Calculated properties

Q: What does PET-OMAD-S (machine-learned potential) give for monoclinic AgInPBr (P2/m, no. 10)?
A: The wavenumber of the lowest-lying optical phonon at the Brillouin zone centre (negative if imaginary) is 15.89 cm^-1.

Task: estimate the r²SCAN result for rhombohedral TiWMoC₂ (R3m, no. 160).
Answer: formation energy per atom -0.28 eV/atom

Q: What does GGA-PBE give for a two-dimensional crystal of InGaSe₂ (both in-plane lattice constants changed by -0.75%) (remark: doubtful)?
A: The ionization potential is 6.03 eV.

Q: What does GGA-PBE give for antifluorite potassium hexabromorhenate ((111) biaxial strain, ε = +1%) (remark: not the ground state)?
A: The net spin moment is 0.33 μ_B/atom.

Task: estimate the GGA-PBE result for rhombohedral BAlAsSb (R3m, no. 160) (P = 4 GPa).
Answer: cell volume per atom 18.9 Å3/atom

Task: estimate the PET-MAD-S 1.6 (machine-learned potential) result for tetragonal LaYPt₄Sn₄ (P4mm, no. 99).
Answer: cell volume per atom 22.2 Å3/atom

Task: estimate the r²SCAN result for cubic LiCa₂In (Fm-3m, no. 225).
Answer: B_0 30 GPa

Task: estimate the GGA-PBE result for BaSrTi2O6 (P4/mmm) (+2.4% biaxial strain in the (100) plane, other dimensions held).
Answer: calculated E_g 1.73 eV
Experiment gives Ba0.5Sr0.5TiO3 (alloy, Pm-3m) an optical gap of 3.96 eV (film).

Q: What does r²SCAN give for cubic CoCdCr₄O₈ (F-43m, no. 216) (remark: not the ground state)?
A: The D_calc is 5.481 g/cm³, the mean nearest-neighbour (NN) spacing is 2.000 angstrom, the cell length a is 8.503 angstrom and the average of the 4 shortest interatomic distances from the Cd site is 2.114 angstrom.

Task: estimate the GGA-PBEsol result for cubic copper disulfide (CuS₂) (Pa-3, no. 205) (-1% axial strain in the [111] direction).
Answer: density of electronic states g(E) within roughly 0.4 eV on either side of the Fermi level 0.504 states/eV per atom, strain energy 0.668 meV per atom and uniaxial tensile stress (negative in compression) -1.234 GPa

Task: estimate the DFT-LDA result for trigonal Mo₂Se₃Te (P3m1, no. 156).
Answer: calculated E_g 0.52 eV
Experiment gives Mo2Se3Te (alloy, P63/mmc) an optical gap of 1.42 eV (1 layer, photoluminescence peak).

Task: estimate the DFT-LDA result for hexagonal La₅Sn₃ (P6₃/mcm, no. 193).
Answer: density of electronic states g(E) within roughly 0.4 eV on either side of the Fermi level 1.050 states/eV per atom

Task: estimate the GGA-PBE result for trigonal HgZnTe₂ (P3m1, no. 156) ((0001) biaxial strain, ε = -1.5%).
Answer: cell volume per atom 32.4 Å3/atom

Q: What does vdW-DF-C09 give for rhombohedral potassium niobate (KNbO₃) (R-3, no. 148) (remark: doubtful: it includes the strain energy of another functional's geometry)?
A: The total energy with respect to the R3m structure is 56.56 meV per atom.

Task: estimate the GGA-PBE result for hexagonal rhenium trioxide (ReO₃) (P6₃22, no. 182) (remark: without LO-TO splitting).
Answer: highest phonon wavenumber at q = 0 (without LO–TO splitting) 880 cm^-1

Q: What does DFT-LDA give for a two-dimensional crystal of BiNbSe₄?
A: The cell length a is 3.677 angstrom, the b is 6.856 angstrom, the mean nearest-neighbour (NN) spacing is 2.610 angstrom, the thickness d from the bottommost to the topmost atom is 3.197 angstrom, the shortest Bi–X distance (X in the first shell) is 2.833 angstrom and the distance from Bi to its farthest first-shell neighbor is 2.837 angstrom.